{"compound": "B3NP2", "space_group": "Imm2", "system": "(100) face, 9.0 Å thick film", "method": "HSE06@PBE", "ionization energy [eV]": 6.13}
{"compound": "intermetallic TiW3Fe8", "space_group": "P3m1", "method": "DFT-PBE", "density of states within about 0.4 eV of the Fermi level [states/eV per atom]": 1.364}
{"compound": "ordered Hf0.5Ti0.5Si", "space_group": "P21/m", "system": "(010) face, 5.6 Å thick film", "method": "optB88-vdW", "density of states within about 0.2 eV of the Fermi level [states/eV per atom]": 0.497}
{"compound": "Sb4S3Te3", "space_group": "Cm", "system": "sheet, 1 layer", "method": "PBE+D3(BJ)", "remark": "doubtful", "ionization energy [eV]": 5.81}
{"compound": "SnGeN2", "space_group": "Ima2", "system": "(010) surface, 3.8 Å film", "method": "DFT-r2SCAN", "electron affinity [eV]": 4.03}
{"compound": "NiCoGeSi", "space_group": "Pmc21", "method": "DFT-PBEsol", "volume [Å³/atom]": 12.3}
{"compound": "ordered Hf0.5Ti0.5O2", "space_group": "I-4m2", "system": "Hf-site Nb, 1 in every 5 substituted", "method": "DFT-PBEsol", "remark": "doubtful", "substitution energy [eV]": 2.75}
{"compound": "wurtzite GaSb", "space_group": "P63mc", "measured": "GaSb (F-43m): formation enthalpy -41.9 kJ/mol", "method": "PET-OMat-S+D3(BJ) (machine-learned potential)", "energy of formation [eV/atom]": -0.08}
{"compound": "In3GaO6", "space_group": "R3", "method": "DFT (LDA)", "remark": "doubtful: it includes the strain energy of another functional's geometry", "energy of mixing from Ga2O3 and In2O3 in the R-3c structure [meV/atom]": 18.93}
{"compound": "sodium lithium silver chloride NaLiAg8Cl10", "space_group": "P-1", "method": "GFN1-xTB (tight binding)", "remark": "doubtful: it relaxed to a cell whose proportions differ from the given one's by over 8%", "computed band gap [eV]": 2.03}
{"compound": "Ti4CSe", "space_group": "F222", "method": "DFT (LDA)", "computed band gap [eV]": 0.00}
{"compound": "2H-CoBaO3", "system": "Ba-site Sr, doped with 25% strontium", "method": "optB88-vdW", "remark": "doubtful: the cells may differ in a second way, such as a distortion that only some of them made, so their differences needn't come from the stated change", "density of states within about 0.4 eV of the Fermi level [states/eV per atom]": 0.443}
{"compound": "Mo3WTa2C3N3", "space_group": "P31m", "method": "PET-OMat-S (machine-learned potential)", "shear modulus (Hill average) [GPa]": 162.7, "Young's modulus (Hill average) [GPa]": 419.2, "elastic constant C11 [GPa]": 552.6, "elastic constant C12 [GPa]": 243.5, "elastic constant C13 [GPa]": 201.8, "elastic constant C33 [GPa]": 570.9}
{"compound": "ordered BaSi1.25Ge0.75", "space_group": "C2", "method": "DFT-PBEsol", "density [g/cm³]": 4.868, "mean distance to the nearest neighbour [Å]": 2.695, "lattice constant a [Å]": 6.583, "lattice constant b [Å]": 14.28, "lattice constant c [Å]": 6.586, "β of the conventional cell [°]": 90.69}
{"compound": "ordered ZnSe0.5S0.5", "space_group": "P3m1", "system": "(11-20) face, 7.8 Å thick film", "method": "DFT-PBEsol", "surface energy [J/m2]": 0.39}
{"compound": "ordered Ge0.5Si0.5O2", "space_group": "P21", "method": "PBE0@PBE", "computed smallest direct gap [eV]": 7.182}